La2ScAlO6 (space group C2/m)
functional: GGA-PBEsol
cell volume per atom: 11.9 A^3/atom

Pt3Ni4Cu (space group I4/mmm), 5 GPa
functional: GGA-PBEsol
near-Fermi-level density of states (DOS, window half-width ≈ 0.2 eV): 1.565 states/eV per atom
spin polarisation near the Fermi level: -44.16 %
maximum site-projected spin moment: 0.556 Bohr magnetons
local orbital moment on the most magnetic species: 0.022 Bohr magnetons

Ti2MnFePd2Al2 (space group P-4m2)
functional: GGA-PBEsol
ρ: 7.353 g/cm^3
mean nearest-neighbour distance: 2.588 Å
lattice parameter along the a axis: 4.222 Å
unit cell dimension c: 5.997 Å
average of the 8 shortest interatomic distances from the Pd site: 2.589 Å

Ba2CdIn7 (space group P-4m2)
functional: GGA-PBEsol
formation energy from the elements: -0.40 eV/atom

SrCuMnGe2 (space group I-4m2), +3% uniaxial strain along [001], other dimensions held
functional: GGA-PBEsol
magnetic moment: 0.66 Bohr magnetons per atom

Hf3NbCN3 (space group Amm2)
functional: HSE
lowest q = 0 optical phonon frequency ν_opt (minus sign if imaginary): 95.28 cm-1

PbVO3 (space group P21/m), ferromagnetic configuration
functional: GGA-PBEsol
formation energy from the elements: -1.93 eV/atom

NaAgTlAlS4 (space group I-4)
functional: WC
theoretical band gap Eg: 1.17 eV

CaH2 (calcium hydride) (space group Fm-3m)
functional: HSE
theoretical min. direct gap: 4.187 eV

Pd3Fe (space group P63/mmc)
functional: PET-OMat-S (machine-learned potential)
stiffness matrix element C44: 27.45 GPa
Poisson's ratio (Hill): 0.368
longitudinal wave velocity of the polycrystalline aggregate: 4.377 km/s
transverse elastic wave velocity in the polycrystal: 1.998 km/s
θD from the mean sound velocity: 273.7 K

ScInAl2N4 (space group C2/m)
functional: GGA-PBEsol
θD from the mean sound velocity: 780.4 K

C6H4Br2S (space group P21/c), 1.5 GPa
functional: HSE06+D3
remark: doubtful
electron band mass: 3.11 m_0

Zn2Pb2SSe2Te (space group Amm2)
functional: MACE-MPA-0 (machine-learned potential)
formation energy from the elements: -0.44 eV/atom

Nb5MnAu4 (space group P4/mmm)
functional: HSE
formation energy from the elements: 0.08 eV/atom

HfNF (space group R-3m)
functional: r2SCAN+D3(BJ)
harmonic mean of the directional hole effective masses: 1.364 m_0

TiW2CrN2 (space group P4mm)
functional: OFR2
near-Fermi-level density of states (DOS, window half-width ≈ 0.2 eV): 0.339 states/eV per atom

Fe6GaCd (space group P4/mmm)
functional: WC
magnetic moment: 1.84 Bohr magnetons per atom

Gd2TaNbO8 (space group P2)
functional: HSE06+BSE
R(589 nm): 13.63 %
refractive index at 589 nm: 2.171

chalcopyrite CdSiAs2 (space group I-42d), +2% uniaxial strain along [001]
functional: r²SCAN
harmonic mean of the directional hole effective masses: 0.164 m_0
E_strain: 1.470 meV per atom
tension-positive uniaxial stress: 1.057 GPa

LiAuH2 (space group R-3m)
functional: GW (G₀W₀@r2SCAN)
theoretical min. direct gap: 1.129 eV

L12 TiPd3, (111) biaxial strain, ε∥ = +2.4%, ε⊥ = 0
functional: TPSS
theoretical band gap Eg: 0.00 eV

Cu2HgSnTe4 (space group Aem2)
functional: BEEF-vdW
formation energy from the elements: -0.12 eV/atom

Hf2Sn (space group I4/mcm)
functional: PET-OMAD-S (machine-learned potential)
isotropic shear modulus μ (Hill approximation): 58.11 GPa
E_Hill: 149.3 GPa
stiffness matrix element C11: 178.8 GPa
stiffness matrix element C12: 85.72 GPa
stiffness matrix element C13: 68.83 GPa
stiffness matrix element C33: 241.8 GPa

Al7PBi2Sb4 (space group R3m)
functional: r2SCANh
theoretical min. direct gap: 0.585 eV

Ni2Se3 (space group R-3m)
functional: PBEsol+DMFT
maximum PM-phase persistent d-shell moment: 0.123 Bohr magnetons
largest instantaneous d-electron local moment: 1.083 Bohr magnetons
quasiparticle mass renormalization: 1.272

HfZr2Ni4Ge4 (space group Immm), -1% uniaxial strain along [100]
functional: HSE
theoretical band gap Eg: 0.00 eV

TiFe4Al8 (space group I4/mmm), 5 GPa
functional: r²SCAN
remark: doubtful
stiffness matrix element C13: 58.07 GPa
stiffness matrix element C33: 339.2 GPa
stiffness matrix element C44: 76.70 GPa
maximum site-projected spin moment: 1.797 Bohr magnetons
Poisson's ratio (Hill): 0.225
longitudinal wave velocity of the polycrystalline aggregate: 7.795 km/s

FeAl5 (space group P-62m), ↑↓↑↓ spin stacking of (10-11) planes
functional: GGA-PBEsol
magnetic moment: 0.00 Bohr magnetons per atom

SrMgO4 (space group C2), biaxial ε∥ = +0.5%, (100) plane
functional: MACE-MPA-0 (machine-learned potential)
cell volume per atom: 12.8 A^3/atom

BaMgPH (space group P4/nmm), same cell size and shape as BaMgAsH
functional: PBEsol+SOC
theoretical min. direct gap: 1.524 eV

MgZn2O3 (space group P3m1)
functional: r2SCAN+D3(BJ)
theoretical min. direct gap: 1.717 eV
experimental value: MgZn2O3 (alloy, P63mc): band gap 3.99 eV (film, optical transmission)

AuSbAs (space group P213), 4 GPa
functional: GGA-PBEsol
R(589 nm): 60.30 %
refractive index at 193 nm: 1.127
extinction coefficient at 193 nm: 2.104